First-principles data

* Ta2TiSi2C5 (space group P3m1), -4.5% biaxial strain in the (11-20) plane: HSE06 V/N 11.7 Å^3/atom
* Cs2GeCl5I (space group I4mm, #107), +1.5% biaxial strain in the (110) plane: r²SCAN+D3(BJ) V/N 32.6 Å^3/atom
* TiMo5AlAg (space group Pmm2, #25): PBEsol V/N 15.3 Å^3/atom
* LuScNb2O8 (space group I-4m2, #119): PBEsol V/N 13.4 Å^3/atom
* In2Ga2AsP2Sb (space group P2), at 1 GPa: PBEsol V/N 25.0 Å^3/atom
* Al2AsSbO8 (space group Cmmm): r2SCAN V/N 9.6 Å^3/atom
* Lu2PbI2 (space group R-3m, #166), -1.5% biaxial strain in the (0001) plane: HSE06+D3(BJ) V/N 31.7 Å^3/atom
* SnSi7 (space group P3m1): PET-OMAD-S (machine-learned potential) V/N 21.6 Å^3/atom
* RbAgTiF6 (space group P312, #149): PBEsol V/N 18.8 Å^3/atom
* BaMgPt2In (space group I-4m2): TM V/N 22.9 Å^3/atom
* Sc2O2S (space group P-3m1, #164), +1.5% biaxial strain in the (0001) plane: PBEsol V/N 13.5 Å^3/atom [measured: unstrained Sc2O2S (P63/mmc): volume = 13.43 Å³/atom (diffraction)]
* Rh2Cu3 (space group R-3m), +1.5% biaxial strain in the (0001) plane: HSE06 V/N 13.0 Å^3/atom